Simulation summary

Crystal & Space group & Theory & Result & lab value \\
\hline
CdV$_{2}$O$_{9}$P$_{2}$ & Pnma & r²SCAN+U & magnetization 0.28 T & - \\
Sc5Mg2RuRh2 & P4/mbm & DFT (r2SCAN) & nearest-neighbour Sc–Rh distance 2.62 Å; nearest-neighbour Sc–Ru distance 2.78 Å; nearest-neighbour Mg–Rh distance 2.94 Å & - \\
Ni$_{7}$Hf$_{3}$Si$_{4}$ & C2/m & DFT (r2SCAN) & mean imaginary part of the interband dielectric function from 800 to 2500 nm 38 & - \\
RbY2InSe4 & P-6m2 & r²SCAN+rVV10 & electric field gradient V$_{zz}$ at In -2.46 ×10²¹ V/m²; quadrupole asymmetry parameter for indium 0.00; In quadrupolar coupling magnitude 45.9 MHz; maximum indium nuclear quadrupole resonance (NQR) frequency 7.66 MHz & - \\
V$_{2}$TiO$_{4}$ & Fd$\bar{3}$m & r²SCAN+U & Bader partial charge averaged over Ti sites 2.24 e; Bader partial charge averaged over V sites 1.56 e; Bader partial charge averaged over O sites -1.34 e & - \\
cubic perovskite strontium ferrate(IV) & Pm$\bar{3}$m & r²SCAN+U & magnetization 0.82 T; spin polarization ratio at the Fermi level 97 % & saturation moment per atom = 0.7 μB (in a saturating field, 4 K, pulsed-field magnetization along [111]) \\
Be$_{5}$Rh$_{6}$Ta & Immm & DFT (r2SCAN) & plasma energy 4.34 eV; root-mean-square Fermi velocity 6.10 ×10⁵ m/s; ρ·λ 16.8 ×10⁻¹⁶ Ω m²; min. plasma freq. 3.59 eV; maximum Drude plasma frequency 5.21 eV; figure of merit ρλ along the optimal transport axis 12.2 ×10⁻¹⁶ Ω m² & - \\
C$_{4}$H$_{10}$N$_{8}$O$_{6}$ & P$\bar{1}$ & r²SCAN+rVV10 & calculated bandgap energy 2.10 eV & - \\